[r²SCAN+D3(BJ)-ATM] SbSc4Te4 [C2/m, monoclinic], uniaxial [001] strain of -3%, laterally clamped: calculated band gap Eg = 0.00 eV
[PBEsol] Na2CdZn3AlGaSe8 [P1]: transverse acoustic velocity vT in polycrystalline form = 1.830 km s⁻¹, Debye characteristic temperature from elastic data = 209.2 K
[vdW-DF3-opt1] AuBi2Ga [R3m, rhombohedral]: electronic density of states near the Fermi level (within about 0.2 eV) = 0.544 states/eV per atom, mean magnitude of the group velocity on the Fermi surface = 5.854 10⁵ m/s
[SCAN] zinc-blende HgSe, (110) in-plane biaxial strain of -2%: atomic volume = 28.5 Å³ per atom [experiment: unstrained HgSe (F-43m): volume = 27.98 Å³/atom (diffraction)]
[PBEsol] MgIn2Te4 [P-42m]: electron band mass = 0.12 m0
[HSE06] Ge5Se5SnTe [P3m1, trigonal]: electron band mass = 0.23 m0
[r2SCAN] SSeTlY [P-6m2, hexagonal], -2.4% [0001] uniaxial strain: atomic volume = 27.3 Å³ per atom
[AM05] In2La [Fd-3m, cubic]: atomic volume = 26.3 Å³ per atom
[HSE06] Se4Te2W3 [P-3m1, trigonal], at the lattice parameters of Zr3Se4Te2: calculated band gap Eg = 0.00 eV
[HSE06] AuLaSb [P3m1, trigonal]: C13 = 43.10 GPa, C33 = 85.40 GPa, C44 = 46.10 GPa, Voigt-Reuss-Hill Poisson ratio ν_VRH = 0.257, longitudinal sound speed in the polycrystalline material = 3.740 km s⁻¹, transverse acoustic velocity vT in polycrystalline form = 2.138 km s⁻¹
[r2SCAN] Co3RuY2 [R-3m, rhombohedral], at the lattice parameters of Sc2RuCo3: electronic density of states near the Fermi level (within about 0.2 eV) = 0.858 states/eV per atom, spin polarisation near the Fermi level = -32.79 %, maximum local spin moment = 1.450 Bohr magnetons
[HSE06] F6Rb2Zn [Fm-3m, cubic], at the lattice parameters of Rb2HgF6 (remark: doubtful: the run may have ended in a false, metastable or unconverged electronic or spin state; without LO-TO splitting): top zone-centre optical mode = 480 cm-1
[SevenNet-l3i5 (machine-learned potential)] Ca2ZrTiN4 [P4mm]: minimum optical phonon frequency ω_min at the Γ point (imaginary modes negative) = 93.18 cm-1
[optB88-vdW] IrLaZn [P-6m2, hexagonal]: enthalpy of formation = -0.56 eV atom⁻¹
[r2SCAN] HfPtRuSb2Ti [Cc, monoclinic], uniaxial [010] strain of +2.4%, laterally clamped: minimum optical phonon frequency ω_min at the Γ point (imaginary modes negative) = 89.84 cm-1
[HSE12s] InMn4Nb [F-43m, cubic]: electronic density of states near the Fermi level (within about 0.2 eV) = 0.122 states/eV per atom, spin polarisation near the Fermi level = -33.29 %, Voigt–Reuss–Hill shear modulus = 63.99 GPa, Young's modulus E in the Hill approximation = 148.9 GPa, C11 = 145.8 GPa, C12 = 37.86 GPa
[PBEsol] hexagonal Pd2Ge [P-62m]: bulk resistivity at room temperature = 16.5 μΩ cm
[PET-OMat-S (machine-learned potential)] CoNi2Al [R-3m]: C44 = 71.69 GPa, Voigt-Reuss-Hill Poisson ratio ν_VRH = 0.308, longitudinal sound speed in the polycrystalline material = 6.052 km s⁻¹, transverse acoustic velocity vT in polycrystalline form = 3.185 km s⁻¹, Debye characteristic temperature from elastic data = 468.6 K
[r2SCAN] La4Pd3O8 [I4/mmm], +1.6% biaxial strain in the (001) plane: electronic density of states near the Fermi level (within about 0.4 eV) = 0.151 states/eV per atom, strain-induced change in total energy = 9.382 meV per atom, direction-averaged in-plane stress σip (positive for tension) = 6.240 GPa
[r2SCAN] InP: calculated minimum vertical band gap = 1.029 eV [experiment: band gap = 1.3 eV (sphalerite)]
[PBEsol] CoGeIrMn [F-43m, cubic], external pressure of 12 GPa: calculated band gap Eg = 0.00 eV
[TM] S2SnTe2W [C2, monoclinic]: directional harmonic mean hole mass ⟨1/mh*⟩⁻¹ = 0.520 m0
[r2SCAN] ZnPt2Ga [I4/mmm]: in-plane ρλ product = 16.33 10⁻¹⁶ Ω m², c-axis resistivity–mean free path product = 6.842 10⁻¹⁶ Ω m²
[r2SCAN] SSe2Sn4Te [P2/m, monoclinic]: enthalpy of formation = -0.34 eV atom⁻¹
[HSE06+BSE] BaTiV2O8 [C2/m]: exciton binding energy (lowest direct state) = 0.850 eV, lowest bright exciton energy = 3.292 eV, RI at 589 nm (incl. excitons) = 2.223
[PBEsol] post-perovskite CaO3Sn, +2% [100] uniaxial strain (remark: without LO-TO splitting): top zone-centre optical mode = 666 cm-1
[r2SCAN] Ga2Na2SeTe3 [C2, monoclinic] (remark: without LO-TO splitting): top zone-centre optical mode = 233 cm-1
[optB88-vdW] Ca2IrPt3 [R-3m, rhombohedral] (remark: without LO-TO splitting): top zone-centre optical mode = 214 cm-1
[PBEsol] LaNb2O8Sc [I-4, tetragonal]: total (electronic + ionic) dielectric constant = 33.8
[r2SCAN] BaC2O6Sr [Pm, monoclinic]: highest zone-center phonon frequency of the computed cell = 1456 cm-1, formation energy referenced to the P21/m phases of BaCO3 and SrCO3 = 10.57 meV per atom
[SevenNet-0 (machine-learned potential)] CuF6LiSr [P312, trigonal], +2.25% [1-100] uniaxial strain: strain-induced change in total energy = 0.720 meV per atom, applied uniaxial stress (σ > 0 for tension) = 0.718 GPa
[GFN1-xTB (tight binding)] 4H-Ge [P63/mmc, hexagonal], -0.8% [11-20] uniaxial strain (remark: without LO-TO splitting): top zone-centre optical mode = 231 cm-1 [experiment: unstrained Ge (Fd-3m): highest zone-centre phonon = 301 cm⁻¹ (Raman spectroscopy)]